First-principles data

cation-deficient wurtzite Al0.75Sc0.25N with 6.25% of cation sites vacant to compensate Si on 18.8% of cation sites, stress-free, one quasi-random Al24Sc12Si9N48 cell | hybrid DFT (HSE06) (remark: not checked against measurements) | unit-cell parameter a 3.227 Å | lattice constant c 4.844 Å
K2Hg7 (P-3m1) | DFT (r2SCAN) | a-axis lattice constant 6.942 Å | lattice parameter c 6.351 Å [expt.: a = 6.718, c = 6.413 Å (Rietveld refinement of powder diffraction data)]
rutile TiO2 with 1 Al_Ti and 1 H_i per 8-f.u. cell, lowest arrangement found, (101) film clamped to the lattice of RuO2, space group P1, the ideal rutile cell's axes | r²SCAN+rVV10 (remark: not checked against measurements; for one orientation of the dopants) | cell parameter a 4.658 Å | b-axis length 4.410 Å | lattice parameter c 2.951 Å | cell volume per formula unit 30.29 Å³ | max. cell-angle deviation from 90° 0.7 deg
B-doped layered hexagonal GaN (8.33% of cation sites, layers held flat), stress-free, one quasi-random Ga44B4N48 cell | r²SCAN+rVV10 (remark: not checked against measurements) | unit-cell parameter a 3.209 Å | lattice constant c 4.932 Å